First-principles data

Crystal	Symmetry	System	Functional	Remark	Result	observed
Ag-Au compound AgAu	P4/mmm, #123	3 + 3 superlattice	DFT-PBEsol	-	atomic volume 17 Å³/atom	-
InTe	-	sheet, two layers, turned 180°, Te over Te	PBE+D3	-	ionization energy 5.2 eV	-
MnP-type palladium monosilicide	-	-	DFT-PBEsol	-	atomic volume 15 Å³/atom	volume = 14.51 Å³/atom (diffraction)
ordered TaAs0.25P0.75	Cm, #8	-	DFT-PBE	-	atomic volume 16 Å³/atom	-
NiFeSeTe	P-6m2, #187	4 + 4 superlattice	DFT-PBE	-	atomic volume 17 Å³/atom	-
A-type scandium oxide	-	-	DFT-PBE	doubtful: it includes the strain energy of another functional's geometry	formation enthalpy -3.4 eV per atom	Sc2O3 (Ia-3): formation enthalpy = -1910.6 kJ/mol
NaCl-type strontium selenide	-	-	AM05	-	computed E_g 2.1 eV	band gap = 3.81 eV (NaCl type, single crystal, 2 K, indirect, X conduction band to Γ valence band)
Sr2Ca2As2O	Cmm2	2 + 2 superlattice	mBJ	-	CBM effective mass 0.36 mₑ	-
ScGaAlN3	I4mm	-	DFT-PBEsol	-	m_h* (harmonic average over directions) 0.311 mₑ	-
ordered Cd0.25Hg0.25Zn0.5Te	P3m1, #156	2 + 2 superlattice	DFT (LDA)	-	atomic volume 30 Å³/atom	-
BNbO4	I4_1/amd, #141	-	DFT-PBEsol	-	m_h* (harmonic average over directions) 1.825 mₑ	-
hcp lithium	P6_3/mmc, #194	-	DFT-PBE	-	density of states within about 0.4 eV of the Fermi energy 0.464 states/eV per atom	-
BiSbSTe2	-	2D sheet, two layers, parallel, Te over Sb	optB88-vdW	doubtful	EA 4.5 eV	-
hcp Nb	P63/mmc	-	DFT (LDA)	-	density of states within about 0.4 eV of the Fermi energy 1.373 states/eV per atom	-
ordered In0.5Ga0.25Al0.25Sb0.5As0.5	P-4m2, #115	4 + 4 superlattice	DFT-r2SCAN	-	CBM effective mass 0.04 mₑ	-
Be2YNbSi2 (beryllium yttrium niobium silicide)	P-3m1, #164	-	WC	-	density of states within about 0.4 eV of the Fermi energy 0.242 states/eV per atom	-